Simulation summary

* Sc4SnGe2O12 [P-1], temperature: 300, grain: 20: Boltzmann equation in PET-MAD, on a structure that the potential relaxed and DFT didn't relative coherence contribution to the lattice thermal conductivity at room temperature (BTE, machine-learned potential) 23.93 %, proportion of heat-carrying phonon scattering due to 4-phonon interactions at room temperature (Peierls-Boltzmann equation, machine-learning force field) 6.0 %, κ-weighted median phonon MFP (MLIP, BTE, 300 K) 12.2 nm, lattice thermal conductivity κ$_{a}$ at room temperature (Boltzmann transport, ML potential) 3.02 W/mK, lattice contribution to the thermal conductivity along b at room temperature (Boltzmann transport, ML interatomic potential) 3.85 W/mK, c-axis lattice thermal conductivity at room temperature from the Boltzmann transport equation with a machine-learned potential 2.91 W/mK
* Sr$_{2}$PdSn$_{3}$ [P3m1, No. 156], no spin: r2SCAN mean atomic volume 30.5 Å^3/atom
* schafarzikite-type CoSb$_{2}$O$_{4}$: r2SCAN (remark: the magnetic order is undecided) largest local moment 2.56 Bohr magnetons, μ_0M_s 0.32 T [observed: ordered moment = 3.73 μB (for Co)]
* AgZnInS$_{3}$ [Cm, No. 8]: r²SCAN+rVV10 shear modulus 19 GPa, Young modulus 53 GPa
* CdBe$_{4}$Te$_{5}$ [I$\bar{4}$m2, No. 119]: r2SCAN ε$_{∞}$ (r2SCAN) 7.10
* Mg$_{2}$ZnTe$_{3}$ [Cc, No. 9]: r²SCANh (remark: without LO-TO splitting) highest Γ-point phonon frequency 268 cm⁻¹
* monoclinic SrNb$_{2}$O$_{6}$: r²SCANh (remark: without LO-TO splitting) highest Γ-point phonon frequency 908 cm⁻¹
* Cu2GeTeS2 [Imm2], temperature: 300, mass of: Ge, mass: 28.1: Boltzmann equation in r²SCAN, with Ge's mass set to 28.1 off-diagonal share of the phonon thermal conductivity at room temperature from r2SCAN Boltzmann transport with one atomic species assigned a different mass 1.54 %, four-phonon scattering fraction for heat-carrying modes at room temperature from the Boltzmann transport equation with r2SCAN and an altered atomic mass for one element 14.2 %, phonon mean free path at 50% cumulative lattice thermal conductivity at room temperature (BTE, r2SCAN, one element's mass changed) 126.6 nm, r2SCAN phonon thermal conductivity in the a direction at room temperature from Boltzmann transport theory with one element's mass artificially altered 7.21 W/mK, phonon thermal conductivity along the b axis at room temperature from r²SCAN Boltzmann transport calculations with the mass of one atomic species modified 5.02 W/mK, κ$_{L}$ along c at room temperature (r2SCAN BTE, mass of one atomic species changed) 4.91 W/mK